Simulation summary

NbAs2 (C2/m), +1.5% biaxial strain in the (001) plane; DFT-r2SCAN; lattice constant a: 9.514 Å; lattice constant b: 3.470 Å; lattice constant c: 7.827 Å; density: 7.220 g/cm³; mean distance to the nearest neighbour: 2.630 Å; shortest distance from As to its first shell of neighbours: 2.469 Å; vs experiment: NbAs2 (C2/m): a = 9.354, b = 3.381, c = 7.799 Å (on the paper's own axes); unstrained NbAs2 (monoclinic, C2/m): density = 7.41 g/cm³
Ba2S3Sr (P-3m1, #164); DFT-HSE06; lattice constant a: 4.441 Å; lattice constant c: 10.90 Å; density: 4.089 g/cm³; mean distance to the nearest neighbour: 3.125 Å; mean distance from S to its 6 nearest neighbours: 3.143 Å
scheelite-type BaO4W (I41/a, #88); DFT-HSE06; lattice constant a: 5.655 Å; lattice constant c: 12.73 Å; density: 6.283 g/cm³; mean distance to the nearest neighbour: 1.940 Å; shortest distance from W to its first shell of neighbours: 1.776 Å; longest distance from W to its first shell of neighbours: 1.776 Å; vs experiment: a = 5.64, c = 12.689 Å (tetragonal), density = 6.4 g/cm³ (tetragonal)
TaCoRh (C2/m), -1.5% biaxial strain in the (001) plane; DFT-r2SCAN; lattice constant a: 8.096 Å; lattice constant b: 3.806 Å; lattice constant c: 5.397 Å; density: 14.03 g/cm³; mean distance to the nearest neighbour: 2.544 Å; shortest distance from Rh to its first shell of neighbours: 2.619 Å